Simulation summary

We ran r²SCAN+rVV10 on a (010)-oriented surface of PdCu₄ [C2/m] (t_film = 3.7 Å) and found that its DOS within ~0.2 eV of EF is 0.334 states/eV per atom. We ran rev-vdW-DF2 on a Sb_Ge center in Hf₂Ge [I4/mcm] (1 in every 8 substituted) (remark: doubtful: it includes the strain energy of another functional's geometry) and found that its substitution energy E_sub is 1.07 eV. When barium magnesium tetrafluoride (BaMgF₄) [Cmcm] is calculated with HISS+SOC, the calculated minimum direct energy gap is 10.35 eV. Experiment gives BaMgF4 (Cmc21) an optical gap of 9.5 eV (absorption onset from transmission and excitation spectra). We ran DFT (r2SCAN) on a Nb_W center in Sr₂CaWN₄ [Pmn2₁] (1 in every 4 substituted) and found that its net μ_spin per cell is 1 Bohr magnetons and its maximum local spin moment is 0.347 Bohr magnetons. We ran DFT-PBEsol on MgHfNi [P-62m] and found that its calculated band-gap energy is 0.00 eV. When the (10-10) surface of K2NaBi [P63/mmc] (4.9 Å film) is calculated with hybrid DFT (HSE06), the calculated band-gap energy is 0.41 eV. When a V_Al⁰ center (site 2 of 2) in Ga₂AlP₃ [Pm] (24-atom supercell, elemental reference states) is calculated with DFT-PBEsol, the formation energy E_f is 4.64 eV. We ran hybrid DFT (HSE06) on a (101̄0)-oriented surface of CdZn₂Se₃ [P31m] (t_film = 6.1 Å) and found that its calculated band-gap energy is 2.86 eV.